Q: What does GGA-PBEsol give for Ga substituting for Si (site 4 of 4) in GeSnSi4N8 [P1] (1 in 8)?
A: The a-axis lattice constant is 5.800 Å, the b lattice parameter is 5.850 Å, the c is 5.852 Å, the average distance from the dopant site to its 4 nearest neighbors is 1.970 Å and the lattice volume change on a per-atom basis is 1.792 %.

Q: What does GGA-PBE give for a nitrogen atom occupying an oxygen lattice site (site 2 of 4) in GeSi3O8 [No. 5] (6.25% N)?
A: The a-axis lattice constant is 7.245 Å, the b lattice parameter is 7.265 Å, the c is 7.073 Å, the average distance from the dopant site to its 2 nearest neighbors is 1.781 Å and the lattice volume change on a per-atom basis is 0.935 %.

Q: What does GGA-PBE give for a mercury atom occupying a sodium lattice site in ilmenite NaBiO3 (1 in 6)?
A: The a-axis lattice constant is 5.731 Å, the c is 16.15 Å, the average distance from the dopant site to its 6 nearest neighbors is 2.457 Å and the lattice volume change on a per-atom basis is 1.239 %.

Q: What does GGA-PBE give for NaLaOSe [No. 160]?
A: The a-axis lattice constant is 4.007 Å, the c is 19.52 Å, the density ρ is 4.713 g/cm3, the average nearest-neighbor distance is 2.627 Å and the minimum distance between any two atoms is 2.456 Å.

Task: estimate the r²SCAN result for In5GaN6 [No. 157].
Answer: a-axis lattice constant 6.038 Å and c 5.626 Å

Q: What does GGA-PBEsol give for an oxygen atom occupying a nitrogen lattice site in Ti2AlN [No. 194] (1 in 8)?
A: The a-axis lattice constant is 2.959 Å, the c is 13.55 Å, the average distance from the dopant site to its 6 nearest neighbors is 2.087 Å and the lattice volume change on a per-atom basis is -0.158 %.

As measured, Cs2LiVS4 (Fddd) has a = 5.832, b = 13.61, c = 24.177 Å (X-ray diffraction, on the paper's own axes).
Q: What does GGA-PBEsol give for Cs2LiVS4 [Fddd]?
A: The a-axis lattice constant is 5.829 Å, the b lattice parameter is 13.64 Å, the c is 24.02 Å, the density ρ is 3.143 g/cm3, the average nearest-neighbor distance is 2.522 Å and the minimum distance between any two atoms is 2.148 Å.

Q: What does PBE+D3(BJ) give for HfSnSe3Te [No. 8]?
A: The a-axis lattice constant is 14.16 Å, the b lattice parameter is 3.742 Å, the c is 6.891 Å, the density ρ is 6.852 g/cm3, the average nearest-neighbor distance is 2.721 Å and the β (conventional cell) is 118.6 degrees.

Task: estimate the GGA-PBE result for a manganese atom occupying a platinum lattice site in Ir2PtCu2Al3 [No. 35] (1 in 4).
Answer: a-axis lattice constant 5.406 Å, b lattice parameter 7.574 Å, c 5.431 Å, average distance from the dopant site to its 12 nearest neighbors 2.693 Å and lattice volume change on a per-atom basis -0.081 %

Q: What does GGA-PBEsol give for GeSiO4 [No. 65]?
A: The a-axis lattice constant is 6.084 Å, the b lattice parameter is 6.140 Å and the c is 2.795 Å.

Q: What does GGA-PBE give for Fe3CoNi2 [No. 123] (under +1% of biaxial strain in the (001) plane)?
A: The a-axis lattice constant is 2.542 Å and the c is 10.57 Å.

Q: What does PBE+D3(BJ) give for an iodine atom occupying a selenium lattice site (site 1 of 3) in W2Se3Te [No. 31] (8.33% I)?
A: The a-axis lattice constant is 3.338 Å, the b lattice parameter is 13.23 Å, the c is 5.769 Å, the average distance from the dopant site to its 3 nearest neighbors is 2.797 Å and the lattice volume change on a per-atom basis is 1.319 %.

Task: estimate the r²SCAN result for a boron atom occupying a beryllium lattice site in BeO [No. 136] (1 in 16).
Answer: a-axis lattice constant 4.648 Å, c 2.689 Å, average distance from the dopant site to its 4 nearest neighbors 1.513 Å and lattice volume change on a per-atom basis 1.654 %

Task: estimate the rev-vdW-DF2 result for CdSnBr4 [No. 12].
Answer: a-axis lattice constant 12.77 Å, b lattice parameter 4.129 Å, c 7.321 Å, density ρ 4.835 g/cm3, average nearest-neighbor distance 2.848 Å and β (conventional cell) 101.3 degrees

Task: estimate the GGA-PBE result for an oxygen atom occupying a nitrogen lattice site (site 2 of 4) in TiMoN2 [No. 156] (6.25% O).
Answer: a-axis lattice constant 2.872 Å, c 11.14 Å, average distance from the dopant site to its 6 nearest neighbors 2.218 Å and lattice volume change on a per-atom basis 0.208 %

Q: What does GGA-PBE give for a nitrogen atom occupying a carbon lattice site (next to 3 Si and 1 Ta) in TaSiC2 [No. 156] (1 in 18)?
A: The a-axis lattice constant is 3.200 Å, the c is 5.589 Å, the average distance from the dopant site to its 4 nearest neighbors is 1.999 Å and the lattice volume change on a per-atom basis is -0.549 %.